With r2SCAN+rVV10, we obtain for C12H30N2O14 (P-1, #2) an atomic volume of 8.1 Å3/atom.

With r2SCAN meta-GGA, we obtain for TiInS2 (R-3m, #166) an atomic volume of 21.4 Å3/atom.

Calculations on Bi2TmO4Br (P4/mmm, #123) with r2SCAN meta-GGA yield an atomic volume of 17.1 Å3/atom. Experimentally, it has a volume of 16.95 Å³/atom (diffraction).

With r2SCAN+rVV10, we obtain for Sn4MnTe5 (I4, #79) an atomic volume of 30.4 Å3/atom.

With r2SCAN meta-GGA, we obtain for LaSc2Rh (P4/mmm) an atomic volume of 23.4 Å3/atom.

With r2SCAN+rVV10, we obtain for Gd3CBr5 (P-1, #2) an atomic volume of 28.2 Å3/atom.

With r2SCAN meta-GGA, we obtain for YMn3Ge2 (C2/m) an atomic volume of 17.4 Å3/atom.

With r2SCAN meta-GGA, we obtain for In7Pt4Y3 (C2/m, #12) an atomic volume of 21.8 Å3/atom.

Calculations on MnMg2N2 (C2/m, #12) with r2SCAN meta-GGA yield an atomic volume of 11.8 Å3/atom.

Calculations on perovskite-type Rh3ScB with r2SCAN meta-GGA yield an atomic volume of 13.7 Å3/atom. In experiments on it, the volume is 13.56 Å³/atom (diffraction).

Calculations on Ga7AgCa2 (P-4m2, #115) with r2SCAN meta-GGA yield an atomic volume of 19.8 Å3/atom.

Calculations on SrGeN2 (C2/c, #15) with r2SCAN meta-GGA yield an atomic volume of 14.1 Å3/atom.

Calculations on Co4Sm3Ge13 (Pm-3n, #223) with r2SCAN meta-GGA yield an atomic volume of 17.0 Å3/atom.

Calculations on SeICl (P1, #1) with r2SCAN+rVV10 yield an atomic volume of 35.8 Å3/atom.

Calculations on LaNiP (P63/mmc) with r2SCAN meta-GGA yield an atomic volume of 19.1 Å3/atom.

With r2SCAN+U+rVV10, we obtain for RbTl2VCl6 (R-3) an atomic volume of 29.3 Å3/atom.